DFT results

Task: estimate the rVV10 result for VPt3S3Se5 (Cm).
Answer: lattice parameter a 12.66 Å, b lattice parameter 3.660 Å, c 12.59 Å and angle β between the conventional lattice vectors a and c 119.9 deg

Task: estimate the HSE result for Cu2In2Se3S (C2).
Answer: theoretical VBM–CBM gap 0.95 eV
When CuInSe1.5S0.5 (alloy, I-42d) is measured, the band gap is 1.1 eV (film, 295 K, optical transmission).

Task: estimate the HSE result for cubic PbSe₂ (No. 205) (remark: doubtful: it includes the strain energy of another functional's geometry).
Answer: formation energy per atom -0.36 eV/atom

Task: estimate the GGA-PBEsol result for a neutral Sb vacancy (site 2 of 3) in In3Al4P4Sb3 (R3m) (42-atom cell).
Answer: average nearest-neighbor outward relaxation at the defect site -0.642 Å and maximum atomic displacement in the host lattice 1.711 Å

Q: What does LDA give for orthorhombic InGa₂P₂Sb (0 1 0) (No. 44) (10.3 Å thick layer)?
A: The electron affinity is 4.45 eV.

Task: estimate the HSE result for tetragonal Cu₂ZnI₄ (1 0 1) (No. 121) (15.9 Å thick layer).
Answer: electron affinity 2.92 eV

Q: What does r2SCAN+D4 give for a neutral In vacancy in Ba2InTe4 (P21/m) (28-atom cell) (remark: doubtful: the cells may differ in a second way, such as a distortion that only some of them made, so their differences needn't come from the stated change)?
A: The density of states within about 0.4 eV of the Fermi energy is 0.535 states/eV per atom.

Q: What does vdW-DF-cx give for O on the N site in tetragonal BaPdN (No. 131) (substituted fraction x = 1/8) (remark: doubtful: it includes the strain energy of another functional's geometry)?
A: The energy of substitution is -2.53 eV.

Task: estimate the optB88-vdW result for the neutral Ni vacancy (6-fold site) in tetragonal AuNi₅Te₈ (No. 119) (28-atom host supercell).
Answer: density of states within about 0.4 eV of the Fermi energy 0.654 states/eV per atom

Task: estimate the PBE0 result for orthorhombic ThTlAuSeS₂ (No. 63).
Answer: theoretical VBM–CBM gap 2.73 eV

Task: estimate the GGA-PBEsol result for a neutral Nb vacancy (site 1 of 3) in TaNb7 (I4/mmm) (32-atom cell, Ta-rich).
Answer: defect formation energy 3.06 eV

Task: estimate the AM05 result for Ru on the In site in cubic Ni₃In (No. 221) (substituted fraction x = 1/8).
Answer: density of states within about 0.4 eV of the Fermi energy 1.199 states/eV per atom, spin polarisation near the Fermi level -0.59 %, total spin moment per cell 0.155 μ_B and maximum local spin moment 0.009 μ_B

Task: estimate the rMS-RPBEl result for tetragonal Ta₆VMo₅C₂N₆ (No. 99) (middle pair) (remark: doubtful: it includes the strain energy of another functional's geometry).
Answer: energy change ΔE on forming the pair from isolated defects -0.103 eV

Q: What does r²SCAN give for the (001) surface of La4YSe5 (I4/m) (11.9 Å film)?
A: The workfunction is 2.36 eV.

Task: estimate the HSE result for Heusler HfNi₂Al (No. 225).
Answer: theoretical VBM–CBM gap 0.00 eV
When it is measured, the band gap is 0 eV (Heusler, a metal, no gap).

Q: What does TPSS give for a sheet of SnTeS4 (Pmn21) (4 layers)?
A: The E_vac − E_VBM is 5.92 eV.

Q: What does GGA-PBEsol give for Al substituting for Sn in ZrIrSn (P-62c) (1 in 12)?
A: The energy of substitution is -0.38 eV.

Q: What does HSE03 give for orthorhombic ordered Mg₀.₅Zn₀.₅S (No. 31)?
A: The theoretical VBM–CBM gap is 3.64 eV.

Q: What does GGA-PBEsol give for rhombohedral Ag₃Cu (11-20) (No. 166) (4.2 Å thick layer)?
A: The surface energy per unit area is 1.27 J/m2.

Task: estimate the r²SCAN result for a substitutional As dopant in Si-III (substituted fraction x = 1/64).
Answer: energy of substitution 0.35 eV

Q: What does HSE06+D3 give for monoclinic W₃Se₅Te (No. 8)?
A: The average distance between Se and its 3 nearest neighbours is 2.517 Å.

Task: estimate the r²SCAN result for monoclinic CoPt₂Ni₃ (No. 8).
Answer: formation energy per atom -0.07 eV/atom

Q: What does r²SCAN give for tetragonal Na₃BiO₄ (No. 139)?
A: The E_onset (α = 10 μm⁻¹) is 1.948 eV, the reflectivity R(λ = 589 nm) is 19.28 %, the n(589 nm) is 2.419, the n(193 nm) is 1.654 and the imaginary part of the refractive index at 193 nm is 0.973.

Q: What does GGA-PBEsol give for the neutral Bi vacancy in monoclinic Ba₄BiTeO (No. 11) (28-atom simulation cell, with respect to the elemental phases)?
A: The defect formation energy is 3.32 eV.